First-principles data

Crystal; Symmetry; System; experiment; Theory; Remark; Result
delafossite CuGaO2; R-3m; Rh substituting for Cu, 7.69% Rh; undoped CuGaO2 (R-3m): band gap 2.55 eV (powder, optical absorption); ωB97X; doubtful; calculated maximum gap around the Fermi energy 6.357 eV
La4Au3Ag; Pm; Ba substituting for La (site 4 of 4), 1 in 16; -; DFT-PBEsol; -; substitution energy 0.46 eV
Sr2SnO4; P42/ncm; Ta substituting for Sn, 1 in 4; -; r2SCAN+rVV10; -; substitution energy -2.39 eV
TlCdInBr6; No. 149; (11-20) facet, 10.5 Å film; -; SG4; doubtful: it includes the strain energy of another functional's geometry; surface energy γ 0.09 J/m2
Ta2WO6; No. 12; -; -; DFT (r2SCAN); -; atomic volume 11.2 Å^3/atom
Ca2Au2PSb; P3m1; Bi substituting for Sb, 1 in 9; -; vdW-DF-C09; doubtful; DOS within ~0.4 eV of E_F 0.248 states/eV per atom
Cs2NiH4; No. 139; (100) facet, 15.2 Å film; -; HSEsol; -; calculated direct gap E_g,dir 2.652 eV
gillardite (H6Cu3NiO6Cl2); -; -; -; r2SCAN+rVV10; -; largest local spin magnetic moment μ_spin 1.700 Bohr magnetons
Ag12Zn3Ga; P4/mmm; neutral Zn-on-Ag antisite (site 1 of 5), 32-atom cell, from the pure elements; -; DFT (r2SCAN); doubtful; E_f 0.04 eV
Ag4Cu4Ti2SeS7; No. 8; far pair; -; DD-RSH-CAM; -; "calculated maximum gap around the Fermi energy 2.914 eV; calculated occupied-unoccupied gap 2.914 eV"
SnSi2Ge3; No. 6; neutral oxygen interstitial defect, 24-atom cell; -; DFT-PBEsol; -; displacement d_max of the most displaced host atom 0.485 Å
V7Al; No. 65; neutral vanadium vacancy (next to 2 Al and 6 V), 32-atom cell; -; GAM; -; DOS within ~0.4 eV of E_F 1.341 states/eV per atom